Computed values

ZrSnSe4 (space group Cmmm), at 1.5 GPa
functional: DFT (PBEsol)
theoretical band gap E_g: 0.00 eV

lead telluride (space group P6_3/mmc), -4.5% (0001) biaxial strain
functional: DFT-LDA
theoretical band gap E_g: 0.00 eV
experiment: unstrained PbTe (rock salt, Fm-3m): band gap 0.32 eV (300 K, earlier experiment)

germanium telluride (space group P-6m2)
functional: DFT (PBE)
theoretical band gap E_g: 0.00 eV
experiment: GeTe (R3m): optical gap 0.8 eV (crystalline, approximate absorption edge, probably Burstein-shifted above the true gap)

Cd2 Cl1 P1 (space group R-3m), in the unit cell of Cd2AsCl
functional: rSCAN
theoretical band gap E_g: 0.00 eV

Ga2AlP3 (space group P3m1)
functional: HSE06@PBE
theoretical band gap E_g: 2.25 eV

Cd1 Mn1 S1 Se1 (space group Cm), [010], [001] shear strain component = +2.4%
functional: r2SCAN meta-GGA
theoretical band gap E_g: 1.61 eV

ordered FeGa1.5Al1.5 (space group P2/m), +1% (001) biaxial strain
functional: DFT (PBE)
theoretical band gap E_g: 0.31 eV

Al2 La1 O6 Y1 (space group R32), -2.4% (0001) biaxial strain
functional: HSE06@PBE
theoretical band gap E_g: 6.43 eV

La1 Nb1 O8 Ta1 Y1 (space group P2), +0.75% (001) biaxial strain
functional: HSE06@PBE
theoretical band gap E_g: 5.48 eV

Cl3 K2 Na1 (space group P-3m1), -1.2% (0001) biaxial strain
functional: GW (G₀W₀@PBE)
theoretical band gap E_g: 7.91 eV

H8 Li2 Ti1 Zn1 (space group P-1), under an applied pressure of 10 GPa
functional: DFT (PBEsol)
theoretical band gap E_g: 0.00 eV

ordered W0.5Mo0.5S2 (space group P-6m2), under uniaxial strain of +2.4% in the [11-20] direction, other dimensions fixed
functional: GW (G₀W₀@PBE)
theoretical band gap E_g: 1.14 eV
experiment: unstrained W0.5Mo0.5S2 (alloy, P63/mmc): band gap 1.4 eV (photoluminescence at ambient conditions)